According to DFT-LDA, CoF2 (space group P42/mnm) (-0.8% biaxial strain in the (001) plane) has a net moment of 1.0 μB/atom.
According to SCAN, CrN3Ti2 (space group P-3m1, no. 164) has a net moment of 0.4 μB/atom.
At the r2SCAN meta-GGA level, FeCo2Sn3 (space group Cmmm) shows a net moment of 0.7 μB/atom.
At the PBEsol+U level, Mn2SeTe (space group P2/m, no. 10) (+3% uniaxial strain along [001], other dimensions held) shows a net moment of 0.0 μB/atom.
At the GGA-PBEsol level, perovskite-type CMn4 (on the lattice of Mn4N) (remark: doubtful: the run may have ended in a false, metastable or unconverged electronic or spin state) shows a net moment of 0.0 μB/atom.
According to GGA-PBE, L12-ordered Fe3Pt (at 12 GPa) (remark: doubtful) has a net moment of 2.0 μB/atom. In the lab, Fe0.75Pt0.25 (Pm-3m) at ambient pressure shows a saturation moment per atom of 2.15 μB.
At the GGA-PBE level, IrCo (space group R-3m) (-0.8% uniaxial strain along [11-20]) (remark: not the ground state) shows a net moment of 0.8 μB/atom.
According to GGA-PBEsol, As2CrKS7 (space group C2, no. 5) has a net moment of 0.3 μB/atom.
According to GGA-PBE, Al2F6KMo (space group Fm-3m, no. 225) has a net moment of 0.3 μB/atom.
At the SCAN level, Se5TaV (space group P2/m, no. 10) shows a net moment of 0.1 μB/atom.
At the optB88-vdW level, Cu2MnSn (space group Cmcm, no. 63) (-0.75% biaxial strain in the (100) plane) shows a net moment of 0.9 μB/atom. In experiments on unstrained Cu2MnSn (L21, Fm-3m), the saturation moment per atom is 1.03 μB (spontaneous magnetisation at 4.2 or 5 K).
According to r2SCAN meta-GGA, Cr6Li2NaO12 (space group P-3, no. 147) has a net moment of 0.7 μB/atom.